r²SCAN run on HfZrMoIr (F-43m, No. 216) finished: lattice constant a = 6.563 Å, density = 13.11 g/cm³, mean distance to the nearest neighbour = 2.842 Å
GGA-PBEsol run on LiCrO2 (lithium chromium oxide) (Cmcm, No. 63) finished: highest zone-centre vibration of the computed cell = 662.3 cm⁻¹, largest spin moment on one atom = 2.345 μB; vs expt.: LiCrO2 (R-3m): ordered moment = 2.68 μB (for Cr, give or take 0.13)
GGA-PBEsol run on CaLiYIn (F-43m, No. 216) finished: lowest optical phonon at the zone centre (negative if imaginary) = 114.3 cm⁻¹
r²SCAN run on Pt5Mg (P4/mmm, No. 123) finished: density = 18.06 g/cm³, mean distance to the nearest neighbour = 2.769 Å, lattice constant a = 2.784 Å, lattice constant c = 11.86 Å, mean distance from the Mg site to its 12 nearest neighbours = 2.765 Å